Computed values

(0 0 1) W2Ti surface (I4/mmm, tetragonal), slab thickness = 9.5 Å | DFT (PBEsol) | surface energy: 4.62 J/m2
(1 0 0) SrGeOSe2 surface (P212121, orthorhombic), slab thickness = 4.6 Å | BEEF-vdW | ionization energy: 5.77 eV
D019 Co3Mo, Rh_Mo, on 1 of 6 sublattice sites | PET-OMat-S (machine-learned potential) | substitution energy: 0.90 eV
(1 1 0) Heusler Ni2MgSb surface, slab thickness = 10.8 Å | DFT-LDA | density of states within about 0.2 eV of the Fermi level: 0.547 states/eV per atom
(1 0 0) Be4B surface (P4/nmm, tetragonal), slab thickness = 6.7 Å | HSE06 hybrid DFT | theoretical band gap: 0.00 eV
Hf3S4Te2 (P3m1), Ta substituting for Hf (site 2 of 3), 1 in 12 | rVV10 | substitution energy: 2.28 eV
Ni2PtFe (I4/mmm, tetragonal) | BEEF-vdW | density of states within about 0.2 eV of the Fermi level: 1.018 states/eV per atom | mean Fermi velocity: 2.400 10⁵ m/s | spin polarisation near the Fermi level: -66.65 % | largest spin moment on one atom: 2.928 μB
PdIrNb2, (110)-oriented film, thickness ≈ 8 Å, V substituted for the outermost Nb | DFT (PBEsol) | work function: 4.44 eV
trirutile Ta2MgO6, Mo_Mg, on 1 of 4 sublattice sites | r2SCAN+rVV10 (remark: doubtful: differences from other cells or methods may come from unequal k-meshes, smearings or other settings) | largest spin moment on one atom: 1.360 μB
Mn3NbTaTi (I4/mmm, tetragonal) | r2SCAN meta-GGA | theoretical band gap: 0.00 eV
(11-20) ZnHg3Se2Te2 surface (R3m, rhombohedral), slab thickness = 8.8 Å | HSE06 hybrid DFT | theoretical smallest direct gap: 1.521 eV
AcZn2VN4 (I-42m), (100) surface, 8.0 Å film | DFT (PBEsol) | theoretical smallest direct gap: 0.663 eV
chalcopyrite InAgSe2 (I-42d, tetragonal), Nb_In, on 1 of 8 sublattice sites | r2SCAN meta-GGA | theoretical widest gap near the Fermi level: 0.514 eV | theoretical gap between filled and empty levels: 0.000 eV; vs measured: undoped InAgSe2 (chalcopyrite, I-42d): band gap 1.23 eV (100 K, optical absorption)
Zn4SSe2Te (Amm2, orthorhombic), Te_Zn^0 (next to 2 S and 2 Se), 32-site supercell | r2SCAN+D4 | net spin moment of the cell: 2 μB | largest spin moment on one atom: 0.674 μB
Pd4La3 (P21/m, monoclinic) | r2SCAN+rVV10 | density of states within about 0.4 eV of the Fermi level: 0.592 states/eV per atom
K2O (P42/mnm, tetragonal) | HSE06 hybrid DFT | volume: 25.9 Å³/atom; vs measured: K2O (Fm-3m): volume 22.22 Å³/atom (diffraction)